DFT results

crystal  symmetry  case  expt.  functional  remark  result
ZrPdGeSi  Pmn21  on the lattice of ZrNiGeSi  -  r2SCAN+SOC  -  near-Fermi-level density of states (DOS, window half-width ≈ 0.2 eV) 0.242 states/eV per atom
orthorhombic rubidium lead antimonide (Rb2PbSb2)  Ibam  -  -  hybrid DFT (HSE06)  -  softest optical mode frequency at q = 0 (negative if unstable) 29.38 cm^-1
tetragonal zinc lead telluride (ZnPbTe2)  P-4m2  -  -  DD-RSH-CAM  -  calculated E_gap 0.8 eV
monoclinic BaSrTiSeS3  P2_1  -  -  hybrid DFT (HSE06)  -  calculated E_gap 3.1 eV
Zr6Cr3CuIr2  Cmmm  -  -  DFT (PBEsol)  -  near-Fermi-level density of states (DOS, window half-width ≈ 0.4 eV) 0.860 states/eV per atom; spin polarisation near the Fermi level -26.28 %; VRH shear modulus G 57.63 GPa; Young's modulus (Voigt–Reuss–Hill average) 154.3 GPa; largest local magnetic moment (spin contribution) 0.905 μ_B; VRH Poisson's ratio 0.339
rhombohedral Cu-Co compound Cu3Co  R-3m  -  -  optB86b-vdW  doubtful: it includes the strain energy of another functional's geometry  heat of formation 0.2 eV per atom
monoclinic gallium aluminum oxide (Ga2Al3O8)  C2/m  +1% biaxial strain in the (010) plane  -  SevenNet-0 (machine-learned potential)  -  atomic volume 10 A^3/atom
Mg2La4TlGaN2  I4/mmm  -  -  PET-OMat-S (machine-learned potential)  -  VRH shear modulus G 39.36 GPa; Young's modulus (Voigt–Reuss–Hill average) 97.90 GPa; max. Γ phonon freq. (computed cell) 373.3 cm^-1; VRH Poisson's ratio 0.243; isotropic aggregate V_P 4.261 km/s; shear sound speed (polycrystalline) 2.481 km/s
tetragonal SrC2  I4/mmm  -4.5% biaxial strain in the (001) plane  unstrained SrC2 (I4/mmm): volume 19.09 Å³/atom (diffraction)  MACE-MPA-0+D3(BJ) (machine-learned potential)  -  atomic volume 17 A^3/atom
rhombohedral CuGePS  R3m  -  -  WC  -  atomic volume 19 A^3/atom
cubic copper silicide (Cu7Si)  Fm-3m  -  -  vdW-DF-cx  -  near-Fermi-level density of states (DOS, window half-width ≈ 0.2 eV) 0.266 states/eV per atom
tetragonal Ag2CuSbS4  I-42m  -  -  PBEsol+D3(BJ)  -  near-Fermi-level density of states (DOS, window half-width ≈ 0.2 eV) 0.083 states/eV per atom
β-WB  -  +1% uniaxial strain along [001]  -  optB88-vdW  without LO-TO splitting  ω_max(Γ) 600 cm^-1
ZnAu2F8  C2/m  -  -  r2SCAN+rVV10  doubtful  direction-averaged hole mass m_h (harmonic mean) 3.416 mₑ
CdAu2Zn  P4/mmm  -  -  DFT (r2SCAN)  -  ρ_calc 13.72 g cm⁻³; mean nearest-neighbour distance 2.845 Å; unit-cell edge length a 4.329 Å; cell length c 3.691 Å; average of the 12 shortest interatomic distances from the Cd site 2.917 Å
cubic InB3N4  P-43m  at 3 GPa  -  PET-OMat-S (machine-learned potential)  -  atomic volume 8 A^3/atom
CoCuPd8  Cmmm  at 9 GPa  -  SevenNet-0 (machine-learned potential)  without LO-TO splitting  ω_max(Γ) 242 cm^-1
orthorhombic magnesium aluminum indium sulfide (MgAlInS4)  P222  -  -  AM05  doubtful: it includes the strain energy of another functional's geometry  MgIn2S4–MgAl2S4 mixing energy (P-42m endmembers as reference) -4.456 meV per atom
orthorhombic SrCu2SiTe4  I222  -  -  PET-OMat-S (machine-learned potential)  -  atomic volume 30 A^3/atom
hexagonal BP  P-6m2  -  BP (cubic, F-43m): formation enthalpy -115.5 kJ/mol, or -0.5985 eV/atom (298 K)  RPA@r2SCAN  -  heat of formation 1.0 eV per atom
Cu2CdTiS4  I-42m  -1.5% uniaxial strain along [100], other dimensions held  -  PBEsol+SOC  -  calculated E_g^dir 0.790 eV
orthorhombic Mg-Au-Cu compound Mg3Au2Cu  Cmmm  -  -  vdW-DF-cx  -  near-Fermi-level density of states (DOS, window half-width ≈ 0.2 eV) 0.270 states/eV per atom
rhombohedral Y-Hf compound YHf2  R-3m  -  -  DFT (r2SCAN)  -  atomic volume 25 A^3/atom
monoclinic GaB4As5  Cm  -  -  rev-vdW-DF2  doubtful: it includes the strain energy of another functional's geometry  heat of formation 0.1 eV per atom